Calculated properties

ThCr2Si2-type BaRh2As2 in I4/mmm | optB86b-vdW | atomic volume: 21 Å³/atom
YAu2Tl in Fm-3m | DFT-HSE06 | E_form: -0.6 eV atom⁻¹
PtSiZn in P4/nmm | DFT-r2SCAN | near-Fermi-level density of states (DOS, window half-width ≈ 0.2 eV): 0.334 states/eV per atom | Drude plasma energy ħω_p averaged over directions: 7.322 eV | ħω_p,ab: 7.896 eV | Drude ħω_p (c-axis component): 6.010 eV | ⟨ρλ⟩ (orientational average): 9.577 10⁻¹⁶ Ω m² | basal-plane ρλ: 8.381 10⁻¹⁶ Ω m²
F₈MgY₂ in C2/m, +1.5% [010] uniaxial strain | DFT-PBEsol | ε(0): 9
tantalum phosphide (TaP) in I4₁md, -1.6% (001) biaxial strain | Hartree-Fock+SOC | energy difference ΔE with respect to the unstrained lattice: 14.58 meV/atom | mean biaxial stress (tension positive): -9.686 GPa
AgAuEu₂Mg₄ in Amm2 | PET-OMat-S (machine-learned potential) | E_form: -0.4 eV atom⁻¹
Pd2AgB in R3m | DFT-r2SCAN | theoretical band gap E_g: 0.0 eV
PbSr₄Te₅ in I4/m | SOGGA11 (remark: doubtful) | directional harmonic mean hole mass ⟨1/m_h*⟩⁻¹: 0.438 m0
cadmium selenate (CdSeO₄) in Pmn2₁ | DFT-HSE06 (remark: doubtful: it includes the strain energy of another functional's geometry) | E_form: -0.9 eV atom⁻¹; vs experiment: CdSeO4 (phase not stated): formation enthalpy = -151.3 kcal/mol, or -1.094 eV/atom (298 K)
BO₄V in I4̄ | DFT-r2SCAN | E_form: -2.5 eV atom⁻¹
Au₂Br₅I₃Tl₂ in P1, under biaxial strain of +3% in the (001) plane, other dimensions fixed | r2SCAN+rVV10 | energy difference ΔE with respect to the unstrained lattice: 5.473 meV/atom | mean biaxial stress (tension positive): 0.760 GPa
CdHg₂SeTe₂ in P3m1 | r2SCAN+D3(BJ) | atomic volume: 33 Å³/atom
CdGa₄ in C2/m | DFT-PBEsol | E_form: 0.1 eV atom⁻¹
tungsten diphosphide (WP₂) in Cmc2₁, -2% (001) biaxial strain | PET-OMAD-S (machine-learned potential) | energy difference ΔE with respect to the unstrained lattice: 13.92 meV/atom | mean biaxial stress (tension positive): -7.819 GPa
AlGaSb₂ in P2₁/m | PET-OMAD-S (machine-learned potential) | Hill shear modulus: 24.01 GPa | Hill-averaged Young's modulus: 61.38 GPa | ν_H: 0.278 | hardness (Vickers, empirical estimate): 3.626 GPa | polycrystalline longitudinal sound velocity: 4.018 km/s | isotropic aggregate V_S: 2.227 km/s; vs experiment: Al0.5Ga0.5Sb (alloy, F-43m): Knoop hardness = 335 kgf/mm² (polycrystal)
N₂NbY in P6₃/mmc | PET-OMat-S (machine-learned potential) | E_form: -1.5 eV atom⁻¹
HfNbS₄Se₄Sn₂ in P1̄ | HSE12 | theoretical band gap E_g: 0.0 eV
MgCdSeS in Pc | DFT-PBEsol | atomic volume: 24 Å³/atom
MgO₂Sr in P4/nmm | DD-PBE0 | theoretical direct gap E_g,dir: 6.228 eV
Au₂SbSn in R3̄m, +1.5% (112̄0) biaxial strain | DFT-PBEsol | near-Fermi-level density of states (DOS, window half-width ≈ 0.2 eV): 0.463 states/eV per atom | average v_F: 10.05 10⁵ m/s | energy difference ΔE with respect to the unstrained lattice: 2.907 meV/atom | mean biaxial stress (tension positive): 1.264 GPa
CdI2-type germanium diiodide in P3̄m1 | r2SCAN+rVV10 | crystal density: 5.080 g/cc | mean NN distance: 3.001 Å | lattice parameter along the a axis: 4.225 Å | unit cell dimension c: 6.902 Å | average distance from the Ge site to its 6 nearest neighbors: 3.001 Å; vs experiment: a = 4.251, c = 6.828 Å (X-ray powder diffraction)
dimanganese nitride (Mn₂N) in P6₃/mmc, pressurized to 2 GPa | DFT-HSE06 | near-Fermi-level density of states (DOS, window half-width ≈ 0.2 eV): 0.476 states/eV per atom
GeNbTa in Fmmm, +2% [001] uniaxial strain | DFT (LDA) | atomic volume: 16 Å³/atom
AgCd₃Ta₆ in Amm2 | DFT-HSE06 | E_form: 0.1 eV atom⁻¹